Calculated properties

[HSE06@PBE] B5N2P3 (space group Imm2), +2% biaxial strain in the (010) plane: calculated lowest direct bandgap = 1.654 eV
[PBE] rhombohedral LaAlO3 (space group R-3c), +1.6% uniaxial strain along [1-100]: calculated lowest direct bandgap = 3.689 eV [experiment: unstrained LaAlO3 (perovskite, R-3c): band gap = 5.6 eV]
[GW (G₀W₀@PBE)] GaAlN₂ (space group P3m1, No. 156), -2.25% [112̄0] uniaxial strain: calculated lowest direct bandgap = 4.411 eV
[HSE06@PBE] MgZnO₂ (space group Pmma, No. 51), +2% biaxial strain parallel to (100): calculated lowest direct bandgap = 3.983 eV [experiment: MgZnO2 (alloy, P63mc): band gap = 4.5 eV (film)]
[GFN1-xTB (tight binding)] Ge₃Si₅ (space group Cm, No. 8), at 4 GPa (remark: doubtful: the gap is so narrow that the bands may be crossed or inverted): calculated lowest direct bandgap = 0.179 eV
[HSE06@PBE] bismuth selenochloride (space group Pnma, No. 62): calculated lowest direct bandgap = 2.412 eV
[PBE] SiSn (space group P6₃mc, No. 186) (remark: doubtful: the gap is so narrow that the bands may be crossed or inverted): calculated lowest direct bandgap = 0.120 eV
[PBE+D3] PbZnTe2 (space group P3m1): calculated lowest direct bandgap = 0.983 eV